PBE predicts that tetragonal ordered Ta0.5Nb0.5B in I41md, #109 has a formation energy per atom of -0.79 eV/atom. r²SCAN predicts that orthorhombic lithium permanganate (LiMnO4) in Cmcm, #63 has a formation energy per atom of -1.50 eV/atom. r2SCAN+U+rVV10 predicts that Rb2CrTiCl6 in C2/m has a formation energy per atom of -1.92 eV/atom. r²SCAN gives SrAu2O2 in I41/amd a formation energy per atom of -1.23 eV/atom. r²SCAN predicts that monoclinic Li4(N3)Cl3 in C2/m, #12 has a formation energy per atom of -1.29 eV/atom. HSE06+D3 predicts that orthorhombic dicalcium cuprate (Ca2CuO3) in Immm, #71 has a formation energy per atom of -2.35 eV/atom. r2SCAN+D4 predicts that Lu(OH)3 in Cc has a formation energy per atom of -2.09 eV/atom. When AuCl (I41/amd) is measured, the formation enthalpy is -35 kJ/mol (298 K, thermochemical tables). rev-vdW-DF2 predicts that tetragonal gold(I) chloride (AuCl) in I41/amd, #141 has a formation energy per atom of -0.27 eV/atom. r2SCAN+U gives cubic Tl2MnO4 in Fd-3m, #227 a formation energy per atom of -1.16 eV/atom. PBE predicts that Na3FeO4 in P21 has a formation energy per atom of -1.44 eV/atom. r2SCAN+rVV10 gives tetragonal ordered Cs0.5Rb0.5I in P4/mmm, #123 a formation energy per atom of -1.75 eV/atom. r2SCAN+U gives monoclinic LiNiMnO4 in P2/m, #10 a formation energy per atom of -1.62 eV/atom. r²SCAN predicts that orthorhombic W2OsB in P212121, #19 (no spin) has a formation energy per atom of -0.15 eV/atom. r²SCAN predicts that Mn3RhH in P63/mmc has a formation energy per atom of -0.24 eV/atom. HSE06 predicts that MgSnN2 in Pmc21 has a formation energy per atom of -0.36 eV/atom. r²SCAN gives LiMnAlH7 in P1 (no spin) a formation energy per atom of -0.12 eV/atom. r²SCAN predicts that rhombohedral LiAl(CN2)2 in R-3m, #166 has a formation energy per atom of -0.58 eV/atom. PBE predicts that hexagonal GdGaAl in P63/mmc, #194 has a formation energy per atom of -0.58 eV/atom. PBEsol gives VMn2Zn in Fm-3m a formation energy per atom of -0.02 eV/atom. r²SCAN predicts that tetragonal BaSeS in P4/mbm, #127 has a formation energy per atom of -1.62 eV/atom. r2SCAN+rVV10 gives cubic Ba3BiCl3 in Pm-3m, #221 a formation energy per atom of -2.22 eV/atom. r2SCAN+rVV10 predicts that TiZn in P4/mmm has a formation energy per atom of -0.27 eV/atom. r²SCAN predicts that tetragonal Ba2BeB6O12 in I-42m, #121 has a formation energy per atom of -2.70 eV/atom. r2SCAN+rVV10 predicts that tetragonal RbV2NS2 in P4/mmm, #123 has a formation energy per atom of -1.34 eV/atom.